Computed values

Cu replacing Ni in cubic Co<sub>5</sub>NiS<sub>8</sub> in F-43m (1 of 4 replaced) was studied in r2SCAN, where its substitution energy E<sub>sub</sub> equals 0.1 eV.
Within HSE06, triclinic FrAgSnCl<sub>5</sub>F in P1 is found to have a Debye temperature from elastic constants of 104.4 K.
Within PET-OMAD-S+D3(BJ) (machine-learned potential), Cd replacing In (site 2 of 5) in triclinic In<sub>5</sub>AlPSb<sub>5</sub> in P1 (1 of 20 replaced) is found to have a substitution energy E<sub>sub</sub> of 0.3 eV.
Within rev-vdW-DF2, monoclinic Hg<sub>4</sub>TeSO<sub>8</sub> in P2 is found to have a conduction-band effective mass of 0.33 m_0.
the (110) orthorhombic ordered SnS<sub>0.5</sub>SeTe<sub>0.5</sub> surface in Imm2 (thickness t = 5.4 Å) was studied in PBEsol, where its WF equals 4.7 eV.
A neutral Nb vacancy (next to 9 Co, 3 Cu, 3 Nb and 1 Ti) in TiNb3Co7Cu in Cm (36-atom cell) was studied in HSE06, where its near-Fermi-level density of states (DOS, window half-width ≈ 0.4 eV) equals 0.755 states/eV per atom.
the (010) orthorhombic LaYNiCu surface in Amm2 (thickness t = 11.3 Å) was studied in r²SCAN+rVV10, where its WF equals 3.2 eV.
monoclinic ordered Mo<sub>2</sub>As<sub>2.5</sub>P<sub>0.5</sub> in Cm was studied in r2SCAN, where its volume per atom equals 17 A^3/atom.
Within PBEsol, a neutral Al-site vacancy in tetragonal Sc<sub>2</sub>Ga<sub>8</sub>Al in P4/mmm (44-atom host supercell) is found to have a near-Fermi-level density of states (DOS, window half-width ≈ 0.4 eV) of 0.352 states/eV per atom.
A neutral Ta-site vacancy in a sheet of TaPdNiTe<sub>3</sub> (36-atom host supercell) was studied in v2-sregTM, where its WF equals 4.7 eV.
The (110) surface of GdCuS2 in P21/c (9.3 Å film) was studied in r2SCAN, where its largest atomic spin magnetic moment equals 7.002 Bohr magnetons.
Within WC, a neutral V vacancy in TiV2 in Fd-3m (24-atom cell, Ti-rich) (remark: doubtful: it includes the strain energy of another functional's geometry) is found to have an energy of formation of 1.2 eV.
Within PBEsol, Mo3Rh in Pm-3n is found to have a near-Fermi-level density of states (DOS, window half-width ≈ 0.4 eV) of 1.154 states/eV per atom, a Voigt–Reuss–Hill shear modulus of 105.8 GPa, a VRH Young's modulus of 282.6 GPa, an elastic stiffness constant C<sub>11</sub> of 518.9 GPa, an elastic stiffness constant C<sub>12</sub> of 169.5 GPa and an elastic stiffness constant C<sub>44</sub> of 74.73 GPa.
Mn replacing Pt in hexagonal PtSn (doped with 25% manganese) was studied in r2SCAN, where its length of lattice vector a equals 4.171 Å, its c-axis lattice parameter equals 5.417 Å, its average distance from the impurity site to the 8 nearest atoms equals 2.760 Å and its volume change per atom equals 0.600 %.
A neutral Cd-on-Zn antisite in CdZn3Sn2O8 in R-3m (28-atom cell) was studied in r2SCAN, where its average displacement of first-nearest-neighbor atoms away from the defect site equals 0.118 Å and its maximum host-atom displacement Δr<sub>max</sub> equals 0.142 Å.
The (100) surface of Zr2PtGe in P21/m (10.2 Å film) was studied in LDA, where its WF equals 4.1 eV.
Within LDA (VWN), B2 CoAl in Pm-3m is found to have a near-Fermi-level density of states (DOS, window half-width ≈ 0.4 eV) of 0.482 states/eV per atom.
Within r²SCAN+rVV10, Co replacing Cu (5-fold site) in orthorhombic CaCu<sub>2</sub>As<sub>2</sub> in Cmme (1 of 12 replaced) is found to have a near-Fermi-level density of states (DOS, window half-width ≈ 0.4 eV) of 0.313 states/eV per atom.
cubic HfPdAgAl in F-43m was studied in PET-OMAD-S (machine-learned potential), where its lowest zone-center optical phonon frequency (negative if imaginary) equals 96.35 cm-1.
Within OFR2, the (110) monoclinic AgTeSe<sub>4</sub> surface in P2/c (thickness t = 7.9 Å) is found to have a near-Fermi-level density of states (DOS, window half-width ≈ 0.2 eV) of 0.441 states/eV per atom.
A neutral S-site vacancy (site 3 of 3) in monoclinic K<sub>2</sub>Sn<sub>2</sub>S<sub>5</sub> in C2/c (36-atom host supercell, chemical potentials taken from the elemental phases) was studied in HSE06, where its energy of formation equals 1.1 eV.
Within mTASK, the (100) orthorhombic LaIrZn surface in Pnma (thickness t = 10.6 Å) is found to have a near-Fermi-level density of states (DOS, window half-width ≈ 0.2 eV) of 0.417 states/eV per atom.
Within HSE06, Br replacing I (site 1 of 2) in rhombohedral KScTl<sub>2</sub>I<sub>6</sub> in R3 (1 of 18 replaced) is found to have a substitution energy E<sub>sub</sub> of -0.5 eV.
The neutral Sn self-interstitial in hexagonal Mg<sub>6</sub>CoSn<sub>2</sub> in P-62m (27-atom host supercell, chemical potentials taken from the elemental phases) was studied in r2SCAN (remark: doubtful: it includes the strain energy of another functional's geometry), where its energy of formation equals 0.7 eV.
Within r²SCAN+SOC, a neutral Ir-site vacancy in tetragonal ordered CaIrGe<sub>0.5</sub>Si<sub>0.5</sub> in P4mm (24-atom host supercell, chemical potentials taken from the elemental phases) (remark: doubtful: it includes the strain energy of another functional's geometry) is found to have an energy of formation of 1.8 eV.
Within HSE06, neutral antisite Ge on the Sn sublattice in cubic SnPtGe in F-43m (24-atom host supercell, chemical potentials taken from the elemental phases) (remark: doubtful: it includes the strain energy of another functional's geometry) is found to have an energy of formation of 0.3 eV.
Within PBEsol, P replacing As in tetragonal BaNbNiAs<sub>2</sub> in I-4m2 (1 of 10 replaced) is found to have a substitution energy E<sub>sub</sub> of -0.4 eV.
The (100) surface of In4AlAs5 in I-4 (19.0 Å film) was studied in r²SCAN+rVV10, where its ionisation energy equals 4.9 eV.
Within HSE06, the (001) monoclinic Pd<sub>2</sub>AsSe surface in P2<sub>1</sub>/c (thickness t = 14.2 Å) is found to have a near-Fermi-level density of states (DOS, window half-width ≈ 0.2 eV) of 0.344 states/eV per atom.
monoclinic CuWO<sub>4</sub> in P2<sub>1</sub>/c was studied in N12 (remark: not the ground state), where its near-Fermi-level density of states (DOS, window half-width ≈ 0.4 eV) equals 0.289 states/eV per atom, its spin polarization near E<sub>F</sub> equals -25.91 % and its largest atomic spin magnetic moment equals 0.528 Bohr magnetons. Experiment gives CuWO4 (triclinic cuproscheelite, P-1) an ordered moment of 0.67 μB (for Cu).
Within PBEsol, the (110) monoclinic SrBiBS<sub>4</sub> surface in C2/m (thickness t = 11.2 Å) is found to have an EA of 3.5 eV.
trigonal Sc<sub>3</sub>Ir<sub>2</sub>Co in P-3m1 was studied in r2SCAN (remark: doubtful: the average over energy may be far from the value at the Fermi level itself, and can even change the other way), where its spin polarization near E<sub>F</sub> equals 13.62 %.